DFT results

Calculations on lanthanum tantalate (LaTaO₄) [C2/m] with HSEsol yield a theoretical smallest direct gap of 5.667 eV. Calculations on PbSnO₂ [Pmm2] with HSE06 yield a theoretical smallest direct gap of 2.476 eV. With HSE06@PBE, we obtain for the (112̄0) ordered GaP₀.₅As₀.₅ surface [P3m1] (4.0 Å thick film) a theoretical smallest direct gap of 2.607 eV. As measured, GaP0.5As0.5 (alloy, F-43m) has a smallest direct gap of 2.04 eV (polycrystal, 1e+17 carriers per cm³, 300 K, electroreflectance). With HSE06+D3(BJ), we obtain for the (112̄0) CdScInO₄ surface [R3m] (7.0 Å thick film) a theoretical smallest direct gap of 2.904 eV. Calculations on Sr2PbO4-type cadmium orthostannate with HSE06@PBE yield a theoretical smallest direct gap of 1.996 eV. Calculations on the (001) rock salt calcium sulphide surface [Fm3̄m] (8.5 Å thick film) with HSE03 yield a theoretical smallest direct gap of 3.333 eV. When bulk CaS (Fm-3m) is measured, the smallest direct gap is 5.3 eV. Calculations on ordered Zr₀.₅Ti₀.₅O₂ [I4₁/a] with PBEsol yield a theoretical smallest direct gap of 3.322 eV. Experiment gives Zr0.5Ti0.5O2 (alloy, Pbcn) a band gap of 3.65 eV (diffuse reflectance at room temperature). Calculations on a (010) slab of lutetium tantalate (LuTaO₄) [Pc] (10.1 Å thick film) with HSE06 yield a theoretical smallest direct gap of 5.450 eV. Calculations on the (001) scheelite-type lutetium orthovanadate surface (8.2 Å thick film) with PBEsol yield a theoretical smallest direct gap of 2.529 eV. Experimentally, bulk LuVO4 (I41/amd) has a band gap of 3.87 eV (luminescence excitation spectra). With HSE06@PBE, we obtain for the (11-20) surface of KCaCO3F [P-6m2] (5.2 Å film) a theoretical smallest direct gap of 5.525 eV. Calculations on the (110) zinc blende gallium(III) nitride surface (9.5 Å thick film) with HSE06@PBE yield a theoretical smallest direct gap of 2.834 eV. In experiments on bulk GaN (zincblende, F-43m), the band gap is 3.28 eV. Calculations on the (010) surface of Al4PAs3 [Cm] (4.0 Å film) with HSE06@PBE yield a theoretical smallest direct gap of 2.890 eV.